Computed values

| formula | space group | case | functional | calculated band-gap energy [eV] | expt. |
|---|---|---|---|---|---|
| CuAl2-type FeGe2 | - | under uniaxial strain of -2.4% in the [001] direction, other dimensions fixed | TM | 0.0 | unstrained FeGe2 (I4/mcm): band gap = 0 eV (metallic, no gap) |
| GeO2 | Pna21, no. 33 | - | HSEsol | 5.5 | GeO2 (rutile, P42/mnm): band gap = 4.68 eV |
| CaSrNBr | R-3m, no. 166 | lattice fixed to that of SrCaNI | DD-r2SCANH | 3.7 | - |
| Pt2PdZrSc2 | C2/c, no. 15 | biaxially strained by +2% in the (001) plane | HSE06 | 0.0 | - |
| La4Se3O4 | Amm2, no. 38 | - | PBEsol0 | 3.0 | band gap = 1.89 eV (diffuse reflectance) |
| Zn3Pb2S2Se3 | R3m, no. 160 | lattice fixed to that of Hg2Zn3S2Se3 | PBE0 | 1.8 | - |
| AlGaInP3 | Pmm2, no. 25 | - | PBEsol+D3(BJ) | 1.4 | - |
| InAuTe2 | P1, no. 1 | biaxially strained by +0.8% in the (001) plane | PBEsol | 0.5 | - |
| AgTi | P-3m1, no. 164 | 2/2 SL | HSE06 | 0.0 | - |
| Al2GaAs2Sb | Imm2, no. 44 | biaxially strained by +2.4% in the (010) plane | ωB97X | 5.6 | - |
| NbTaHfC3 | P-3m1, no. 164 | - | PBEsol | 0.0 | - |
| HfLu2N3 | P-3m1, no. 164 | - | HSE12 | 0.0 | - |
| YCuIn | C2/m | - | HSE06 | 0.0 | - |
| AuKCsSb | Ama2, no. 40 | - | r2SCAN | 1.5 | - |
| α-quartz SiO2 | - | - | RS-DDH | 10.1 | band gap = 9.0 eV (quartz, approximate) |
| Sr2SeTe | R3m | - | HSE06 | 2.6 | - |